DFT results

- Au7Cs3 (space group No. 65): r2SCAN+rVV10 formation energy from the elements -0.28 eV/atom
- SnIn2CdAs4 (space group No. 82): r2SCAN+rVV10 crystallographic density Dx 5.63 g/cm^3, energy relative to competing phases 7 meV/atom, cohesive energy per atom 3.06 eV/atom
- AlRh4Sc3 (space group No. 166): r²SCAN bulk modulus K 163 GPa
- ZrTi5C3 (space group C2/m): r²SCAN shear modulus G 106 GPa, Young's modulus E 267 GPa
- SnAu2HgSe4 (space group No. 82): r2SCAN+rVV10 crystallographic density Dx 7.80 g/cm^3, energy relative to competing phases 129 meV/atom, cohesive energy per atom 2.92 eV/atom, electronic DOS g(EF) 0.02 per eV per atom
- CoNiSi4 (space group I41/amd), (110) surface, no spin: r²SCAN γ_surf 1.75 J/m²
- Mo2NbLa2TlO12 (space group No. 15), temperature: 300: Boltzmann equation in PET-MAD, on a structure that the potential relaxed and DFT didn't Tr(κL)/3 at 300 K (BTE, ML interatomic potential) 1.47 W/mK, BTE-calculated κ_latt in the direction of easiest heat flow at 300 K (ML interatomic potential) 1.72 W/mK, min. principal κL (300 K, BTE, MLIP) 1.33 W/mK, κph anisotropy ratio (max/min, 300 K, MLFF + BTE) 1.29, mean phonon thermal conductivity κph at 300 K for isotopically pure material (Boltzmann transport, machine-learned force field) 1.48 W/mK, mean ratio of phonon linewidth to phonon frequency at 300 K from the Boltzmann equation with MLIP force constants 2.95 %
- Pt2MgBaO6 (space group No. 12): r²SCAN formation energy from the elements -1.69 eV/atom
- inverse Heusler NiFe2Si: r²SCAN maximum atomic magnetic moment μ_max 2.90 Bohr magnetons, Js 1.42 T, magnitude of the spin polarization at the Fermi level 20 %; vs lab value: saturation moment per atom 1.025 μB (inverse Heusler, Hg2CuTi type, SQUID magnetometry)
- Co3ZnS4 (space group No. 121), temperature: 300: Boltzmann equation in r2SCAN (remark: without scattering by spins) average lattice thermal conductivity at 300 K (r2SCAN) 42.4 W/mK, smallest eigenvalue of the κL tensor at 300 K (r2SCAN-BTE) 40.80 W/mK, max/min LTC anisotropy at 300 K (DFT-r2SCAN + BTE) 1.06
- RhB (space group P-6m2), (11-21) surface: r²SCAN γ_surf 1.52 J/m²
- W4Ta3B2(151) slab (space group No. 65): r²SCAN work function 4.18 eV
- GaAuS2 (space group No. 72): r2SCANh mean atomic volume 22.7 Å3/atom
- SnMg2GeP4 (space group No. 82): DD-RSH-CAM with spin-orbit coupling calculated VBM–CBM gap 2.40 eV
- InAsS4 (space group No. 82): r2SCAN+rVV10 crystallographic density Dx 3.48 g/cm^3, energy relative to competing phases 84 meV/atom, cohesive energy per atom 3.31 eV/atom
- Cu6Mn13Ga5Te24 (space group C222): r2SCAN+rVV10 maximum atomic magnetic moment μ_max 4.32 Bohr magnetons, Js 0.03 T, magnitude of the spin polarization at the Fermi level 97 %, energy by which FM order is favored over the best competing order -83 meV per magnetic atom